Computed values

compound; space group; theory; atomic volume [Å^3/atom]; experimental value
Hf2Zr3Ir3S; P63/mcm; r2SCAN; 18.3; -
Sr3O(O2)2; C2/m; r2SCAN; 14.9; -
LiAlGe; P4/nmm; r2SCAN; 18.2; LiAlGe (F-43m): volume 17.81 Å³/atom (293 K, diffraction)
trigonal HfMo2O8; P-3m1; PBE0; 17.6; -
CsHg2I5; I4/mcm; r2SCAN+rVV10; 45.4; -
BaSb2O4; P21/m; r2SCAN; 21.4; -
YCuTe2; P3m1; r2SCAN; 28.2; -
SrNi4Ge4; I4/m; r2SCAN; 16.1; -